Calculated properties

AgGaSeS in Cc, No. 9 | DFT-r2SCAN | formation energy: -0.6 eV/atom
SrSnO2 in Pc, No. 7 | DFT-r2SCAN | formation energy: -2.2 eV/atom
Sr4GeSiB4O14 in P1, No. 1 | DFT-r2SCAN | formation energy: -2.9 eV/atom
Bi8Se in P-3m1, No. 164 | r2SCAN+rVV10 | formation energy: 0.0 eV/atom
Y4C3 in I-43d, No. 220 | DFT-HSE06 | formation energy: -0.3 eV/atom
LiCuBe4 in F-43m, No. 216 | DFT-r2SCAN | formation energy: -0.1 eV/atom
ordered Sn0.5Ge0.5S2 in I-42m, No. 121 | r2SCAN+rVV10 | formation energy: -0.4 eV/atom
AlH3 in R-3c, No. 167 | DFT-r2SCAN | formation energy: -0.1 eV/atom; vs lab value: formation enthalpy = -11 kJ/mol
Cs2SnI6 double perovskite | DFT-r2SCAN | formation energy: -1.1 eV/atom
Li15Al2N2 in P3m1, No. 156 | DFT-PBEsol | formation energy: -0.3 eV/atom
Zr2Nb2In in P4/mmm, No. 123 | DFT-r2SCAN | formation energy: -0.2 eV/atom
c-BN | r2SCAN+rVV10 | formation energy: -1.4 eV/atom; vs lab value: formation enthalpy = -266.9 kJ/mol (powder, 298.15 K, fluorine bomb calorimetry)
Lu4HfGe2O12 in C2/m | DFT-HSE06 | formation energy: -3.1 eV/atom
AcCu2Al3 in P6/mmm | DFT-r2SCAN | formation energy: -0.4 eV/atom
Sc3SeS3 in Cc, No. 9 | DFT-r2SCAN | formation energy: -2.1 eV/atom
ZnWN2 in P63mc, No. 186 | DFT-HSE06 | formation energy: -0.3 eV/atom
KNaNi2O4 in C2/m | r2SCAN+U | formation energy: -1.3 eV/atom
Nb2VO3 in P4/mmm, No. 123, spin-restricted | r2SCAN+U | formation energy: -2.1 eV/atom
Th2PN2H in Cmcm, No. 63 | r2SCAN+D4 | formation energy: -1.5 eV/atom
NaLaFe6Pd2Sb24 in R-3, No. 148 | DFT-PBEsol | formation energy: -0.3 eV/atom
InAl2BiSb2 in Imm2, No. 44 | r2SCAN+rVV10 | formation energy: -0.1 eV/atom
Rb3ReO5 in P212121, No. 19 | DFT-r2SCAN | formation energy: -1.9 eV/atom
Fe2CoAs2P4 in P-1, No. 2 | DFT-r2SCAN | formation energy: -0.4 eV/atom
ZnGa2GeN4 in Pc, No. 7 | DFT-r2SCAN | formation energy: -0.5 eV/atom
LiGaWMo2O8 in Cmc21, No. 36 | DFT-HSE06 | formation energy: -2.0 eV/atom
MgTe in Pnnm | r2SCAN+rVV10 | formation energy: -1.0 eV/atom; vs lab value: MgTe (phase not stated): formation enthalpy = -1.08 eV/atom (298 K)
CuBe2AlTe4 in I-4 | DFT-r2SCAN | formation energy: -0.4 eV/atom
ordered Mg0.75Hg0.25Sb2 in C222, No. 21 | r2SCAN+rVV10 | formation energy: -0.2 eV/atom
Li2PdZn in Fm-3m, No. 225 | DFT-r2SCAN | formation energy: -0.3 eV/atom
BaMn2O3 in Immm | r2SCAN+U | formation energy: -2.3 eV/atom
Sc2ZrN2 in P-3m1, No. 164 | r2SCAN+D4 | formation energy: -1.8 eV/atom
SmMnSbO in P4/nmm | DFT-r2SCAN | formation energy: -1.9 eV/atom